1. trigonal InAgNi [No. 156], under uniaxial strain of +2% in the [1-100] direction: PBEsol volume 15.7 Å³ per atom
2. Pt [Fm-3m]: CHGNet 0.3.0 (machine-learned potential) volume 15.7 Å³ per atom [measured: volume = 15.09 Å³/atom (diffraction)]